| Crystal | Symmetry | Case | experiment | Functional | Remark | Result |
|---|---|---|---|---|---|---|
| TaNbMoP3 | R3 | - | - | PET-OMAD-S (machine-learned potential) | - | lowest zone-center optical phonon frequency (negative if imaginary) 162.7 cm^-1 |
| TeO3 | R-3c | (0001) biaxial strain, ε = -1% | unstrained TeO3 (R-3c): volume 11.27 Å³/atom (diffraction) | TM | - | atomic volume 11.3 Å³ per atom |
| Cu2ZnI4 | P-42m | - | - | AM05 | - | formation energy -0.32 eV/atom |
| 2H-WS2 | P6_3/mmc | [0001]–[1-100] shear strain: +6.75% | unstrained WS2 (layer-type, P63/mmc): band gap 1.35 eV | r²SCAN | - | calculated band-gap energy 1.21 eV |
| ZrHfCN | I-4m2 | - | - | PBEsol | without LO-TO splitting | highest Γ-point phonon frequency 599 cm^-1 |
| ordered MgSn0.5Si0.5P2 | I-4 | - | - | AK13 | - | CBM effective mass 0.66 mₑ |
| InGa2PSb2 | P3m1 | - | - | TASK | - | N(E) within ~0.2 eV of EF 0.050 states/eV per atom |
| CsLiPdF6 | P312 | - | - | WC | doubtful: it includes the strain energy of another functional's geometry | formation energy -2.13 eV/atom |
| LaInGe | P3m1 | - | - | BEEF-vdW | - | formation energy -0.57 eV/atom |
| RbC2N2Br | C2/m | -2.25% biaxial strain in the (001) plane | - | WC | doubtful | strain energy per atom 1.143 meV/atom; average in-plane stress (tensile positive) -0.208 GPa |
| Mg2HgO3 | C2/m | - | - | HSE06 | - | atomic volume 11.8 Å³ per atom |
| Nb6MoPt | Pm-3 | - | - | r²SCAN | - | electrical resistivity at 300 K 50.3 uOhm cm |